Computed values

an Al1 As6 In5(010) slab (Cm, monoclinic) (6.4 Å thick film) was studied in PBEsol, where its electron affinity equals 4.5 eV.

In-site Cd (next to 1 In and 3 Se) in In2 S1 Se1 (P6₃mc, hexagonal) (substituted fraction x = 1/16) was studied in PBE+D3, where its calculated widest gap near the Fermi level equals 0.423 eV and its calculated gap between filled and empty levels equals 0.000 eV.

The (110) surface of L10 NiFe (P4/mmm) (7.0 Å film) was studied in WC, where its density of states within about 0.2 eV of the Fermi level equals 1.070 states/eV per atom and its largest spin moment on one atom equals 2.885 μB.

a C2 Nb1 Ta1(010) slab (R-3m, rhombohedral) (9.4 Å thick film) was studied in PBE (remark: doubtful: it includes the strain energy of another functional's geometry), where its surface energy equals 3.2 J/m2.

Within HSE06@PBE, neutral antisite Al on the Ga sublattice in Al1 Ga1 O3 (R32, rhombohedral) (periodic cell with 40 atoms) is found to have a calculated widest gap near the Fermi level of 5.557 eV and a calculated gap between filled and empty levels of 5.557 eV. In experiments on Al1 Ga1 O3 (alloy, R-3c), the band gap is 6.45 eV (film, XPS energy-loss onset).

Within MACE-MPA-0 (machine-learned potential), Ge1 In2 O7 Si1 (Cm, monoclinic) is found to have a volume of 13 Å³/atom.

Within RPBE, alpha-quartz GeO2 (P3221) is found to have a calculated smallest direct gap of 2.910 eV. Measurements on it find a band gap of 6.6 eV (hexagonal, quartz type).

Within HSE06@PBE, Ba1 Hf2 O6 Sr1 (I-42m, tetragonal) is found to have a calculated smallest direct gap of 5.740 eV.